According to r2SCAN+rVV10, V2MgSi21O48 (C2, #5) has a bulk modulus of 37 GPa.
According to HSE06 hybrid DFT, Zn2P2S6 (R-3, #148) has a computed band gap of 3.17 eV. In the lab, Zn2P2S6 (C2/m) shows a band gap of 3.3 eV (optical absorption).
According to r2SCAN meta-GGA, Hf7Sr2C7O2 (I4/mmm, #139) has a magnetic moment of 0.00 μB/atom.
At the a learned potential (on structures that it relaxed and DFT didn't) level, BaRb2O2 (P-3m1, #164) (ion: O, by: vacancy, directions: 1) shows a migration barrier for O by vacancies along the easiest path, by a learned potential of 0.36 eV.
According to HSE06 hybrid DFT, AlLiSi2As4 (Pmn2_1, #31) has a computed band gap of 1.12 eV.
At the HSE06 hybrid DFT level, Hf2KN3 (I4/mmm, #139) shows a computed least direct gap of 2.51 eV and a computed band gap with spin-orbit coupling of 2.41 eV.
According to r2SCAN meta-GGA, Ga3AgMg6 (P2_1/m, #11) has a formation energy of -0.13 eV/atom.
At the DFT (PBEsol) level, a neutral vacancy on the O sublattice (v_O) in VPaO5 (Pbcm, #57) shows a change of the net moment by a vacancy of 1.45 μB.